Computed values

crystal & symmetry & system & observed & theory & remark & result \\
\hline
ordered LiBr0.5I0.5(010) surface & Cm, No. 8 & film 6.5 angstroms in thickness & - & HSE06 & - & calculated band gap 5.48 eV \\
spinel MnNi2O4 & - & - & - & LDA & doubtful & net moment 0.05 μB per atom \\
MoS4Ta & Pc, No. 7 & atomically thin sheet, layer number N = 1 & - & rVV10 & - & density of states within about 0.2 eV of the Fermi level 0.528 states/eV per atom \\
CN2Ta2W & P3m1, No. 156 & neutral tantalum on the tungsten site (Ta_{W}), 24 atoms/cell & - & AM05 & - & density of states within about 0.4 eV of the Fermi level 0.214 states/eV per atom \\
ordered Sr0.5Ca0.5AuSn & P-3m1, No. 164 & barium substitutional on strontium (Ba_{Sr}), 1 out of 6 & - & r2SCAN & - & substitution energy -0.07 eV \\
Mo2Ta3W(110) surface & P4/mmm, No. 123 & film 9.0 angstroms in thickness & - & r²SCAN+rVV10 & - & density of states within about 0.2 eV of the Fermi level 0.794 states/eV per atom \\
HgZn2Te3 & P3m1 & (11-20) surface, 4.4 Å film & - & HSE06@PBE & - & calculated smallest direct gap 2.629 eV \\
CrIr5(10-10) surface & P-62m, No. 189 & film 16.2 angstroms in thickness & - & r2SCAN & doubtful: it includes the strain energy of another functional's geometry & surface energy 3.45 J/m² \\
Nb3Ti & Fm-3m, No. 225 & neutral missing niobium atom (V_{Nb}) (next to 4 Nb and 4 Ti), Ti-rich case, periodic cell with 32 atoms & - & HSE06 & doubtful: it includes the strain energy of another functional's geometry & defect formation energy 2.12 eV \\
FeF2 & Pbcn & - & FeF2 (P42/mnm): volume 12.16 Å³/atom (diffraction) & r2SCAN & not the ground state & volume 11.6 Å³ per atom \\
InPtZr6 & Pm-3, No. 200 & neutral missing platinum atom (V_{Pt}), 32 atoms/cell & - & r2SCAN & - & density of states within about 0.4 eV of the Fermi level 1.010 states/eV per atom \\
As3SbTe6 & P21/m, No. 11 & lead substitutional on antimony (Pb_{Sb}), 1 out of 4 & - & r²SCAN+D3(BJ) & - & substitution energy -0.34 eV \\
BiSbSc8Te6 & Immm, No. 71 & - & - & r2SCAN & - & mean distance from Bi to its 6 nearest neighbours 2.955 Å \\
PtS3TeZr & P3m1, No. 156 & iron substitutional on platinum (Fe_{Pt}), 1 out of 4 & - & HSE06 & - & calculated gap between filled and empty levels 0.000 eV; net spin moment of the cell 4 μB; largest spin moment on one atom 3.677 μB \\
CuIrS2 & R-3m, No. 166 & - & - & HSE06 & - & calculated band gap 2.04 eV \\
BaPdSr3(110) surface & Cmc21, No. 36 & film 7.4 angstroms in thickness & - & PBEsol & - & work function 2.33 eV \\
Ga4O7Sr & C2/c, No. 15 & mercury substitutional on gallium (Hg_{Ga}) (site 1 of 2), 1 out of 8 & - & mBEEF & - & net spin moment of the cell 1 μB; largest spin moment on one atom 0.209 μB \\
ordered Mg0.6Cd0.2Hg0.2Se0.2Te0.8 & Cm, No. 8 & - & - & PBEsol & - & mean electron mass 0.12 electron masses \\
CaF6GaLi(11-20) surface & P312, No. 149 & film 5.1 angstroms in thickness & - & HSE06 & - & calculated smallest direct gap 7.579 eV \\
FePt4Pd4 & I4/mmm & (110) surface, 17.4 Å film & - & r2SCAN & - & work function 5.09 eV \\
As3CsMg2Zn2 & P-4m2, No. 115 & strontium substitutional on cesium (Sr_{Cs}), 1 out of 4 & - & r2SCAN & - & substitution energy 0.57 eV \\
CGa2Mn2Y & P4/mmm, No. 123 & neutral missing gallium atom (V_{Ga}), 24 atoms/cell & - & PBEsol+DMFT & - & largest lasting moment of a d shell in the paramagnet 1.902 μB; largest instantaneous moment of a d shell 2.642 μB \\
ordered SnS1.5Te0.5 & Pmc21, No. 26 & - & - & rVV10 & - & density of states within about 0.4 eV of the Fermi level 0.227 states/eV per atom \\
karelianite (O3V2) & - & - & - & LDA & - & net moment 0.45 μB per atom \\
Pd8SSi2 & P-1, No. 2 & neutral missing silicon atom (V_{Si}), 33 atoms/cell & - & PBEsol & doubtful: it relaxed to a cell whose proportions differ from the given one's by over 8% & density of states within about 0.4 eV of the Fermi level 0.470 states/eV per atom \\
C54 Ge2Ti & - & - & volume 15.97 Å³/atom (diffraction) & r2SCAN & - & volume 15.8 Å³ per atom \\
Sc4Zr5 & I4/mmm, No. 139 & - & - & r2SCAN & - & calculated band gap 0.00 eV \\
MgYScAl & F-43m & (110) surface, 5.0 Å film & - & r2SCAN & - & mean distance to the nearest neighbour 2.950 Å; distance between the film's outermost nuclei 3.328 Å; shortest distance between two atoms 2.857 Å \\
Co7Cu4Ni & P3m1, No. 156 & - & - & HSE06 & doubtful: the cell isn't fully relaxed & density of states within about 0.4 eV of the Fermi level 0.340 states/eV per atom; spin polarisation near the Fermi level -32.68 %; largest spin moment on one atom 2.157 μB \\
MoV6(100) surface & C2/m, No. 12 & film 17.8 angstroms in thickness & - & r2SCAN & - & work function 4.00 eV \\
AuGeZn(110) surface & F-43m, No. 216 & film 6.4 angstroms in thickness & - & r2SCAN & - & work function 4.57 eV \\
Cs2PdS2 & Immm, No. 71 & phosphorus substitutional on sulfur (P_{S}), 1 out of 14 & - & r²SCAN+D3(BJ)-ATM & - & calculated gap between filled and empty levels 0.571 eV \\